First-principles data

- cubic lithium oxide in No. 225: DFT (PBEsol) shear modulus (Hill average) 71.47 GPa, Young's modulus (Hill average) 166.8 GPa, elastic constant C11 210.2 GPa, elastic constant C12 20.22 GPa, elastic constant C44 59.00 GPa [observed: Young's modulus = 140 GPa (ceramic), C11 = 216 GPa, C12 = 21.5 GPa (300 K, inelastic neutron scattering), C44 = 59 GPa (300 K, inelastic neutron scattering)]
- tetragonal AlGaPd2Co2Mn2 in No. 115: PET-OMat-S (machine-learned potential) shear modulus (Hill average) 60.25 GPa, Young's modulus (Hill average) 159.6 GPa, elastic constant C11 261.5 GPa, elastic constant C12 58.73 GPa, elastic constant C13 133.2 GPa, elastic constant C33 188.2 GPa
- tetragonal vanadium arsenide in No. 109: r2SCAN meta-GGA shear modulus (Hill average) 93.06 GPa, Young's modulus (Hill average) 233.9 GPa, elastic constant C11 267.2 GPa, elastic constant C12 143.3 GPa, elastic constant C13 104.5 GPa, elastic constant C33 220.5 GPa
- orthorhombic NiTiHf in No. 62: DFT (PBEsol) shear modulus (Hill average) 43.26 GPa, Young's modulus (Hill average) 118.3 GPa, Poisson's ratio (Hill average) 0.367, longitudinal speed of sound in a polycrystal 4.584 km/s, transverse speed of sound in a polycrystal 2.099 km/s, elastic Debye temperature 279.1 K
- Ti3Rh6Fe2Ir in C2/m: PET-OMat-S (machine-learned potential) shear modulus (Hill average) 87.04 GPa, Young's modulus (Hill average) 221.7 GPa, Poisson's ratio (Hill average) 0.273, longitudinal speed of sound in a polycrystal 5.149 km/s, transverse speed of sound in a polycrystal 2.876 km/s, elastic Debye temperature 395.5 K
- monoclinic Cu2SrSe2 in No. 15: PET-OMat-S (machine-learned potential) shear modulus (Hill average) 15.00 GPa, Young's modulus (Hill average) 40.59 GPa, Poisson's ratio (Hill average) 0.353, longitudinal speed of sound in a polycrystal 3.538 km/s, transverse speed of sound in a polycrystal 1.685 km/s, elastic Debye temperature 197.2 K
- tetragonal ordered Hg0.5Cd0.5Te in No. 115: MACE-MPA-0 (machine-learned potential) shear modulus (Hill average) 13.11 GPa, Young's modulus (Hill average) 34.98 GPa, elastic constant C11 57.33 GPa, elastic constant C12 18.17 GPa, elastic constant C13 29.98 GPa, elastic constant C33 44.70 GPa
- tetragonal Ni3Co in No. 139, in the PtNi3 lattice: PET-OMat-S (machine-learned potential) shear modulus (Hill average) 65.31 GPa, Young's modulus (Hill average) 165.3 GPa, elastic constant C11 174.1 GPa, elastic constant C12 87.85 GPa, elastic constant C13 90.17 GPa, elastic constant C33 173.8 GPa
- cubic IrMnHfGe in No. 216, in the TiMnIrGe lattice: MACE-MPA-0+D3(BJ) (machine-learned potential) shear modulus (Hill average) 108.2 GPa, Young's modulus (Hill average) 288.1 GPa, elastic constant C11 371.9 GPa, elastic constant C12 241.5 GPa, elastic constant C44 151.9 GPa, Poisson's ratio (Hill average) 0.332
- monoclinic Zn6S3SeTe2 in No. 8: PET-MAD-S 1.6 (machine-learned potential) shear modulus (Hill average) 29.26 GPa, Young's modulus (Hill average) 75.71 GPa, Poisson's ratio (Hill average) 0.294, longitudinal speed of sound in a polycrystal 4.497 km/s, transverse speed of sound in a polycrystal 2.430 km/s, elastic Debye temperature 284.1 K
- PtNi3S6 in R32: PET-OMat-S (machine-learned potential) shear modulus (Hill average) 42.77 GPa, Young's modulus (Hill average) 114.5 GPa, highest zone-centre vibration of the computed cell 369.5 cm⁻¹, energy relative to the R3 order 2.985 meV/atom, Poisson's ratio (Hill average) 0.339, longitudinal speed of sound in a polycrystal 5.422 km/s
- Al4CN2Se in I-42m: r2SCAN meta-GGA shear modulus (Hill average) 95.81 GPa, Young's modulus (Hill average) 237.2 GPa, elastic constant C11 244.3 GPa, elastic constant C12 106.7 GPa, elastic constant C13 113.2 GPa
- Au2ZnGeS4 in Pmn21: PET-OMAD-S (machine-learned potential) shear modulus (Hill average) 18.70 GPa, Young's modulus (Hill average) 48.57 GPa, Poisson's ratio (Hill average) 0.299, longitudinal speed of sound in a polycrystal 3.137 km/s, transverse speed of sound in a polycrystal 1.681 km/s, elastic Debye temperature 203.5 K
- orthorhombic GaFe8Ge2 in No. 71: PET-OMat-S (machine-learned potential) (remark: doubtful: it relaxed to a cell whose proportions differ from the given one's by over 8%) shear modulus (Hill average) 42.23 GPa, Young's modulus (Hill average) 113.3 GPa, Poisson's ratio (Hill average) 0.341, longitudinal speed of sound in a polycrystal 4.726 km/s, transverse speed of sound in a polycrystal 2.320 km/s, elastic Debye temperature 332.2 K
- tetragonal RhLi4O4 in No. 87: r2SCAN meta-GGA shear modulus (Hill average) 28.65 GPa, Young's modulus (Hill average) 75.54 GPa, elastic constant C11 90.93 GPa, elastic constant C12 47.72 GPa, elastic constant C13 62.82 GPa, elastic constant C33 102.9 GPa
- trigonal Co7Cu5 in No. 156: PET-OMat-S (machine-learned potential) shear modulus (Hill average) 69.10 GPa, Young's modulus (Hill average) 181.7 GPa, elastic constant C11 277.3 GPa, elastic constant C12 136.0 GPa, elastic constant C13 87.35 GPa, elastic constant C33 296.9 GPa